Calculated properties

At the DFT (PBEsol) level, HgSnN$_{2}$ (R3m) (uniaxial [11$\bar{2}$0] strain of +1.2%) shows a lattice constant a of 3.562 Å, a lattice constant c of 17.62 Å, a density of 8.853 g/cm³, a mean distance to the nearest neighbour of 2.106 Å, a shortest distance from N to its first shell of neighbours of 2.023 Å and a longest distance from N to its first shell of neighbours of 2.372 Å. At the r2SCAN meta-GGA level, silver thioaluminate (AgAlS$_{2}$) (R3m) (remark: doubtful: it includes the strain energy of another functional's geometry) shows a formation energy of -0.83 eV per atom. At the r2SCAN meta-GGA level, ordered Si$_{0.5}$Ge$_{0.5}$ (C2/c) shows a lattice constant a of 9.581 Å, a lattice constant b of 6.800 Å, a lattice constant c of 6.787 Å, a density of 4.263 g/cm³, a mean distance to the nearest neighbour of 2.372 Å and a β of the conventional cell of 134.8 °. According to r2SCAN+D4, LiCl (I4/mmm) has a volume of 19.9 Å³ per atom. Experimentally, LiCl (Fm-3m) has a volume of 17.00 Å³/atom (diffraction). According to SevenNet-0 (machine-learned potential), orthorhombic zinc germanium dinitride (Pna2$_{1}$) (+2.4% (010) biaxial strain) has an energy relative to the unstrained cell of 12.23 meV/atom and a mean in-plane stress, positive in tension of 6.863 GPa. At the DFT (PBEsol) level, HfZr$_{2}$TiO$_{8}$ (Pm) (-1.5% (100) biaxial strain) (remark: doubtful) shows a hole mass (harmonic mean over directions) of 1.397 m_e. According to r2SCAN+D4, InGaSeS (P3m1) (4 GPa) has a hole mass (harmonic mean over directions) of 0.292 m_e. At the DFT (PBEsol) level, Mn2PCl (P3m1) (no spin) shows a density of states within about 0.2 eV of the Fermi level of 0.953 states/eV per atom, a mean Fermi velocity of 1.889 10⁵ m/s and an energy relative to the ferromagnetic start of 103.5 meV per Mn atom. At the DFT (PBE) level, GeZnO$_{2}$ (P3m1) (remark: without LO-TO splitting) shows a highest zone-center phonon of 520 cm⁻¹. According to DFT (PBEsol), WHf3O8 (Cmmm) has a density of 9.691 g/cm³, a mean distance to the nearest neighbour of 2.034 Å, a lattice constant a of 6.761 Å, a lattice constant b of 6.840 Å, a lattice constant c of 6.279 Å and a mean distance from the Hf site to its 6 nearest neighbours of 2.078 Å. At the DFT (PBEsol) level, delta-HAlO$_{2}$ (Pmn2$_{1}$) (remark: doubtful) shows a lowest optical phonon at the zone centre (negative if imaginary) of 268.6 cm⁻¹. At the r2SCAN meta-GGA level, Sn$_{2}$ZrTiO$_{6}$ (Pmm2) (uniaxial [010] strain of +3%) (remark: doubtful) shows an electron effective mass of 1.51 electron masses. At the PW91 level, Hg$_{6}$S$_{3}$SeTe$_{2}$ (P3m1) shows a formation energy of -0.33 eV per atom. At the r2SCAN+D3(BJ) level, ordered AlTe$_{0.5}$Se$_{0.5}$ (P3m1) shows an electron effective mass of 0.54 electron masses. At the RPBE level, an isolated sheet of HfVS$_{4}$ (in-plane ε$_{xx}$ = ε$_{yy}$ = +2%) shows a magnetic moment of 0.17 μB per atom. At the GFN1-xTB (tight binding) level, ordered W$_{0.25}$Mo$_{0.75}$S$_{2}$ (Imm2) (uniaxial [001] strain of -2%) (remark: doubtful: it relaxed to a cell whose proportions differ from the given one's by over 8%) shows a computed band gap of 1.17 eV. According to SevenNet-0 (machine-learned potential), ordered Sn$_{0.5}$Si$_{0.5}$C (R3m) has a volume of 13.5 Å³ per atom. At the Stillinger-Weber (force field) level, CdHgSSe (R3m) (uniaxial [0001] strain of +0.8%) shows an energy relative to the unstrained cell of 0.429 meV/atom and a uniaxial stress, positive in tension of 0.654 GPa. According to BLYP, ScIn2BN4 (Pm) has a computed band gap of 1.03 eV. At the LAK level, BaPbRu$_{2}$O$_{6}$ (Imm2) shows a magnetic moment of 0.40 μB per atom. According to MACE-MPA-0+D3(BJ) (machine-learned potential), Ba$_{2}$TiPbO$_{6}$ (Amm2) (remark: without LO-TO splitting) has a highest zone-center phonon of 672 cm⁻¹. According to DFT (PBEsol), Ti$_{2}$Ta$_{2}$NbIr$_{5}$ (P4/mmm) has a volume of 15.2 Å³ per atom. At the PBE+D3(BJ) level, scandium monoselenide (ScSe) (P$\bar{3}$m1) (-2% (0001) biaxial strain) shows a lattice constant a of 3.683 Å, a lattice constant c of 21.61 Å, a density of 4.863 g/cm³, a mean distance to the nearest neighbour of 2.640 Å, a shortest distance from Se to its first shell of neighbours of 2.574 Å and a longest distance from Se to its first shell of neighbours of 2.777 Å. According to DFT-LDA, Al$_{2}$NP (P3m1) (under +4.5% shear between [0001] and [1$\bar{1}$00]) has an energy relative to the unstrained cell of 4.423 meV/atom and a shear stress of 2.107 GPa.